DFT results

* Mo2WB6 (molybdenum tungsten boride) (space group R-3m, No. 166): PET-OMat-S (machine-learned potential) minimum optical phonon frequency ω_min at the Γ point (imaginary modes negative) 98.25 1/cm
* Sc5C3N (space group P6_3mc, No. 186): PET-MAD-S 1.6 (machine-learned potential) minimum optical phonon frequency ω_min at the Γ point (imaginary modes negative) 62.41 1/cm
* Sr2NiAl intermetallic (space group R3m, No. 160): PET-OMat-S (machine-learned potential) minimum optical phonon frequency ω_min at the Γ point (imaginary modes negative) 64.41 1/cm
* ordered Mg0.5Cd0.5Te (space group R3m, No. 160): GGA-PBEsol minimum optical phonon frequency ω_min at the Γ point (imaginary modes negative) 33.44 1/cm
* CdTa2O6 (cadmium tantalum oxide) (space group C2/m, No. 12): PET-OMAD-S (machine-learned potential) minimum optical phonon frequency ω_min at the Γ point (imaginary modes negative) 80.87 1/cm, orientation-averaged phonon thermal conductivity at 300 K 4.080 W/(m·K), isotopically pure lattice thermal conductivity κ_pure at 300 K, averaged over x, y and z 4.091 W/(m·K)
* Pb4SnSSe4 (space group R3m, No. 160): r²SCAN minimum optical phonon frequency ω_min at the Γ point (imaginary modes negative) -35.47 1/cm
* HfNbSi2C4 (space group P3m1), -2.25% biaxial strain in the (0001) plane, other dimensions held: HSE minimum optical phonon frequency ω_min at the Γ point (imaginary modes negative) 31.93 1/cm
* Co2RhAl (space group P4/mmm): GGA-PBEsol minimum optical phonon frequency ω_min at the Γ point (imaginary modes negative) 127.8 1/cm
* LiO8 (lithium oxide) (space group Cm, No. 8), at 1.5 GPa: HSE (remark: doubtful: it relaxed to a cell whose proportions differ from the given one's by over 8%) minimum optical phonon frequency ω_min at the Γ point (imaginary modes negative) 51.38 1/cm
* ordered Hg0.25Cd0.75S0.75Se0.25 (space group R3m, No. 160), at the lattice parameters of HgZn3S3Se: GGA-PBEsol minimum optical phonon frequency ω_min at the Γ point (imaginary modes negative) -33.03 1/cm
* Sc2InN3 (scandium indium nitride) (space group Immm, No. 71), +1.6% isotropic strain within the (010) plane: GGA-PBEsol minimum optical phonon frequency ω_min at the Γ point (imaginary modes negative) 122.1 1/cm, orientation-averaged phonon thermal conductivity at 300 K 10.98 W/(m·K), isotopically pure lattice thermal conductivity κ_pure at 300 K, averaged over x, y and z 10.99 W/(m·K)
* Pt2Ni3 intermetallic (space group R-3m, No. 166): r²SCAN minimum optical phonon frequency ω_min at the Γ point (imaginary modes negative) 57.35 1/cm
* TiCu5 intermetallic (space group Cmmm, No. 65), at the lattice parameters of TiPt5: GGA-PBEsol minimum optical phonon frequency ω_min at the Γ point (imaginary modes negative) 80.76 1/cm
* Cd3TeS2 (space group C2): PET-OMat-S (machine-learned potential) minimum optical phonon frequency ω_min at the Γ point (imaginary modes negative) 12.03 1/cm
* scheelite-type BaWO4: GGA-PBEsol minimum optical phonon frequency ω_min at the Γ point (imaginary modes negative) 58.69 1/cm, ⟨ε_∞⟩ 3.548, directionally averaged long-wavelength refractive index 1.883, linear birefringence (e-ray index minus o-ray index) 0.003; vs measured: refractive index 1.84
* SnB2TiO6 (space group R-3, No. 148): r²SCAN minimum optical phonon frequency ω_min at the Γ point (imaginary modes negative) -81.70 1/cm
* ordered Sr0.5Ca0.5LiP (space group P-3m1, No. 164): GGA-PBEsol minimum optical phonon frequency ω_min at the Γ point (imaginary modes negative) 110.0 1/cm, ⟨ε_∞⟩ 8.601, directionally averaged long-wavelength refractive index 2.933
* Ti6SeO5 (space group P-62m): N12 minimum optical phonon frequency ω_min at the Γ point (imaginary modes negative) 176.2 1/cm
* ordered AlP0.4As0.2Sb0.4 (space group R3m, No. 160), ε_biax = -3% in the (0001) plane, all other strains zero: PET-OMat-S (machine-learned potential) minimum optical phonon frequency ω_min at the Γ point (imaginary modes negative) 32.53 1/cm
* ordered Ba0.25Sr0.75O (space group Pm-3m, No. 221): GGA-PBEsol minimum optical phonon frequency ω_min at the Γ point (imaginary modes negative) 82.25 1/cm
* InGa4AlSb6 (indium gallium aluminum antimonide) (space group P3m1, No. 156): GGA-PBEsol minimum optical phonon frequency ω_min at the Γ point (imaginary modes negative) 26.49 1/cm
* AlS (space group Fmm2): HSE06+D3 minimum optical phonon frequency ω_min at the Γ point (imaginary modes negative) 85.75 1/cm
* Ba2Au2Sn intermetallic (space group Immm, No. 71), ε_biax = +3% in the (100) plane, all other strains zero: MACE-MPA-0 (machine-learned potential) minimum optical phonon frequency ω_min at the Γ point (imaginary modes negative) 40.64 1/cm
* Ti2Pd2GeSi (space group R3m): PET-OMat-S (machine-learned potential) minimum optical phonon frequency ω_min at the Γ point (imaginary modes negative) 97.67 1/cm, orientation-averaged phonon thermal conductivity at 300 K 21.29 W/(m·K), lattice thermal conductivity perpendicular to the c axis at 300 K 21.85 W/(m·K), c-axis lattice thermal conductivity at 300 K 20.17 W/(m·K), isotopically pure lattice thermal conductivity κ_pure at 300 K, averaged over x, y and z 22.65 W/(m·K)
* ScCuSeTe (space group R-3m, No. 166): GGA-PBEsol minimum optical phonon frequency ω_min at the Γ point (imaginary modes negative) 33.77 1/cm
* MgPd5 intermetallic (space group P-62m, No. 189), at the lattice parameters of RuPd5: GGA-PBEsol minimum optical phonon frequency ω_min at the Γ point (imaginary modes negative) 105.1 1/cm
* InAl2P2As (space group Cm, No. 8): LDA minimum optical phonon frequency ω_min at the Γ point (imaginary modes negative) 79.26 1/cm
* K2CdSiSe4 (space group I-42m, No. 121), at the lattice parameters of Ag2CdSiSe4: GGA-PBEsol minimum optical phonon frequency ω_min at the Γ point (imaginary modes negative) -74.01 1/cm
* Pd2Cl5F3 (space group Cm, No. 8): MACE-MPA-0 (machine-learned potential) minimum optical phonon frequency ω_min at the Γ point (imaginary modes negative) 35.37 1/cm
* CsSnH (cesium tin hydride) (space group Ama2, No. 40), [010], [100] shear strain component = +0.75%: LDA minimum optical phonon frequency ω_min at the Γ point (imaginary modes negative) 44.55 1/cm
* In3AlSe6 (space group R3), +1.5% biaxial strain in the (0001) plane, other dimensions held: GGA-PBEsol minimum optical phonon frequency ω_min at the Γ point (imaginary modes negative) 50.80 1/cm
* AuPS2 (space group Cm): rVV10 minimum optical phonon frequency ω_min at the Γ point (imaginary modes negative) 84.18 1/cm